Computed values

trigonal MnVAsP (space group P3m1) (external pressure of 1.5 GPa) was studied in GGA-PBEsol, where its calculated VBM–CBM gap equals 0.00 eV.
Within GGA-PBE, Pb2ZrSnO6 (space group Fm-3m) (at 2.5 GPa) is found to have a calculated VBM–CBM gap of 2.60 eV.
Within HSE06@PBE, monoclinic indium germanate ((010)-plane biaxial strain: +1.2%) is found to have a calculated VBM–CBM gap of 3.37 eV. Experiment gives unstrained In2Ge2O7 (C2/m) a band gap of 4.43 eV.
cubic carbon (space group Fd3̄m) (uniaxial strain ∥ [001]: -3%, transverse dimensions constant) was studied in HSE06@PBE, where its calculated VBM–CBM gap equals 4.50 eV. In the lab, unstrained C (diamond, Fd-3m) shows a band gap of 5.4 eV (300 K).
trigonal InGa₃S₄ (space group P3m1) was studied in PBE+D3(BJ), where its calculated VBM–CBM gap equals 1.26 eV.
Within DFT-LDA, orthorhombic Ba₂Pt₅Pd₅ (space group Cmmm) ((001)-plane biaxial strain: -2.25%) is found to have a calculated VBM–CBM gap of 0.00 eV.
Within r2SCAN meta-GGA, orthorhombic ZrTiSi₄ (space group F222) ((010)-plane biaxial strain: -1.6%) is found to have a calculated VBM–CBM gap of 0.00 eV.
open-framework silicon (Si24) ((001) in-plane biaxial strain of -2.25%, no out-of-plane cell relaxation) was studied in HSE06 hybrid DFT, where its calculated VBM–CBM gap equals 0.97 eV. When unstrained Si (Si24, orthorhombic, Cmcm) is measured, the band gap is 1.3 eV (direct, approximate value).
B1 strontium telluride was studied in GW (G0W0 from PBEsol), where its calculated VBM–CBM gap equals 2.70 eV. Measurements on it find a smallest direct gap of 3.6 eV (optical spectroscopy).
rhombohedral gallium(III) oxide (space group R3m) was studied in HSE06 hybrid DFT, where its calculated VBM–CBM gap equals 3.78 eV. Experiment gives Ga2O3 (C2/m) a band gap of 4.9 eV (bulk).
Within DFT-LDA, GaAlN2 (space group R3m) (+1% biaxial strain in the (0001) plane) is found to have a calculated VBM–CBM gap of 2.80 eV.
Within GGA-PBEsol, rhombohedral CdHgSTe (space group R3m) (external pressure of 1.5 GPa) is found to have a calculated VBM–CBM gap of 0.00 eV.
Within GGA-PBEsol, tetragonal MgV₂O₄ (space group I4₁/amd) ((001)-plane biaxial strain: +1%) is found to have a calculated VBM–CBM gap of 0.00 eV.
Within PBE+D3(BJ), trigonal MgZnO₂ (space group P3m1) ((0001) in-plane biaxial strain of +2.4%, no out-of-plane cell relaxation) is found to have a calculated VBM–CBM gap of 1.69 eV. In the lab, MgZnO2 (alloy, P63mc) shows a band gap of 4.5 eV (film).
Within optB86b-vdW, a two-dimensional structure of Sn₂WCrS₈ (isotropic in-plane strain of +4.5%) is found to have a calculated VBM–CBM gap of 0.00 eV.
orthorhombic Sn₄S₂SeTe (space group Cmmm) was studied in HSE06 hybrid DFT (remark: doubtful: the step to a band edge, which was taken from another method's bands, may not hold here), where its calculated VBM–CBM gap equals 0.00 eV.
monoclinic Li₅SbO₅ (space group C2/m) (under uniaxial strain of +1.5% in the [001] direction) was studied in GGA-PBEsol, where its calculated VBM–CBM gap equals 3.06 eV.
tetragonal Ti₂CSe₂ (space group I4/mmm) (using the Ti₂CS₂ cell parameters) was studied in rVV10, where its calculated VBM–CBM gap equals 0.00 eV.
Within GGA-PBEsol, monoclinic GeSi₂N₄ (space group P2₁/m) ((001) in-plane biaxial strain of +2%, no out-of-plane cell relaxation) is found to have a calculated VBM–CBM gap of 3.45 eV.
Within vdW-DF2, trigonal Hf₃Ti₃Al₆C₁₀ (space group P3m1) (external pressure of 10 GPa) is found to have a calculated VBM–CBM gap of 0.00 eV.
Within GGA-PBEsol, B1 hafnium carbide (external pressure of 3 GPa) is found to have a calculated VBM–CBM gap of 0.00 eV.
Within HSE06@PBE, orthorhombic Pb₃HfF₁₀ (space group Pmmm) is found to have a calculated VBM–CBM gap of 4.60 eV.
Within LAK, monoclinic In₃B₅N₈ (space group C2) is found to have a calculated VBM–CBM gap of 2.66 eV.
monoclinic RuCo₄Ni₂ (space group Cm) was studied in GGA-PBEsol, where its calculated VBM–CBM gap equals 0.00 eV.
orthorhombic Co₄Ni₃Cu (space group Pmmm) was studied in DFT-LDA, where its calculated VBM–CBM gap equals 0.00 eV.
Within GW (G0W0 from PBEsol), zinc-blende SiGe (space group F-43m) is found to have a calculated VBM–CBM gap of 0.99 eV. When Si0.5Ge0.5 (alloy, amorphous) is measured, the optical gap is 1.45 eV (film, hydrogenated a-Si,Ge:H, about 50 at.% Ge, glow discharge, Tauc plot).
Within HSE06@PBE, monoclinic InAlO₃ (space group C2/m) is found to have a calculated VBM–CBM gap of 4.00 eV.
RbBSe3 (space group P21/c) (+1.6% biaxial strain in the (100) plane) was studied in PBE0@PBE, where its calculated VBM–CBM gap equals 3.27 eV.
Within TPSS, orthorhombic ZrHfSiGe (space group Pmmm) (using the ZrTiSiGe cell parameters) is found to have a calculated VBM–CBM gap of 0.00 eV.
Within PBE+D3(BJ), monoclinic Mo₄S₄SeTe₃ (space group Pm) ((001) in-plane biaxial strain of +1%, no out-of-plane cell relaxation) is found to have a calculated VBM–CBM gap of 0.62 eV.
rhombohedral In₂SeS (space group R3m) was studied in PBE+D3(BJ), where its calculated VBM–CBM gap equals 0.57 eV.
Within LDA (VWN), trigonal Co₂Pd (space group P3̄m1) ((0001)-plane biaxial strain: -3%) is found to have a calculated VBM–CBM gap of 0.00 eV.